How well do first-principles methods describe NaSnP (P63mc)?

Band gap: expt.: 0.95 eV (optical gap, from a Tauc plot for an indirect gap, at an unstated temperature, by diffuse reflectance) | calculated: r²SCAN 0.87 eV; DFT-LDA 0.49 eV; HSE 1.06 eV; GW (G₀W₀@PBE) 0.97 eV; GW (G₀W₀@r2SCAN) 1.36 eV; PBE0 1.81 eV; PBEsol+D3(BJ) 0.43 eV; r2SCAN+D3(BJ) 0.84 eV; GGA-PBEsol 0.55 eV; HSE06@PBE 1.13 eV; GW (G₀W₀@HSE06) 1.36 eV; GGA-PBE 0.58 eV; PBE+SOC 0.61 eV; rev-vdW-DF2 0.53 eV
Lattice constant a: expt.: 3.882 Å (298 K, powder XRD) | calculated: r2SCAN+D3(BJ) 3.88 Å; GGA-PBE 3.931 Å; GGA-PBEsol 3.867 Å; DFT-LDA 3.835 Å; r²SCAN 3.904 Å
Lattice constant c: expt.: 11.68 Å (298 K, powder XRD) | calculated: r2SCAN+D3(BJ) 11.42 Å; r²SCAN 11.62 Å; GGA-PBEsol 11.64 Å; GGA-PBE 11.75 Å; DFT-LDA 11.38 Å